Simulation summary

crystal	symmetry	system	theory	remark	result	measured
YBa₂Cu₃O₇	Pmmm, orthorhombic	+0.5% biaxial strain in the (001) plane	GGA-PBEsol	-	density of states within about 0.4 eV of the Fermi level 0.322 states/eV per atom; energy relative to the unstrained cell 0.620 meV/atom; mean in-plane stress, positive in tension 1.527 GPa	-
ordered Ta₀.₅Nb₀.₅MoP₂	P3m1, trigonal	+5.4% shear strain between [1-100] and [0001]	GGA-PBE	-	mean distance to the nearest neighbour 2.437 Å; shortest distance from Mo to its first shell of neighbours 2.400 Å; longest distance from Mo to its first shell of neighbours 2.551 Å	-
CdMnCl₄	-	2D form, -1% uniaxial strain in its plane, at right angles to a shortest lattice vector	GGA-PBEsol	doubtful	hole mass (harmonic mean over directions) 1.513 m_e	-
rock-salt SnS	Fm3̄m, cubic	-	LDA	-	shear modulus (Hill average) 37.35 GPa; Young's modulus (Hill average) 93.78 GPa; energy relative to the Pnma structure 36.97 meV/atom; Poisson's ratio (Hill average) 0.255; longitudinal speed of sound in a polycrystal 4.581 km/s; transverse speed of sound in a polycrystal 2.626 km/s	SnS (Pnma): shear modulus = 14.5 GPa (ultrasonic pulse echo), Young's modulus = 39.6 GPa (ultrasonic pulse echo), Poisson's ratio = 0.37 (ultrasonic pulse echo), longitudinal speed of sound = 3715 m/s, or 3.715 km/s (ultrasonic pulse echo), transverse speed of sound = 1701 m/s (ultrasonic pulse echo)
ordered GaP₀.₈As₀.₂	R3m, rhombohedral	-	GFN1-xTB (tight binding)	-	shear modulus (Hill average) 37.65 GPa; Young's modulus (Hill average) 94.99 GPa; elastic constant C11 123.1 GPa; elastic constant C12 41.92 GPa; elastic constant C13 34.23 GPa; elastic constant C33 130.2 GPa	-
SrMoN₂	P4/nmm, tetragonal	at 20 GPa	TPSS	-	density of states within about 0.2 eV of the Fermi level 0.505 states/eV per atom; spin polarisation near the Fermi level -4.04 %; largest spin moment on one atom 0.630 μB	-
InBP₂	P4̄m2, tetragonal	-	r2SCAN+rVV10	-	calculated smallest direct gap 0.666 eV	-
SnO	Pmn21	-	r2SCAN+rVV10	doubtful: it includes the strain energy of another functional's geometry	formation energy -1.4 eV/atom	SnO (P4/nmm): formation enthalpy = -285.8 kJ/mol, or -1.481 eV/atom (298 K, Barin thermochemical tables)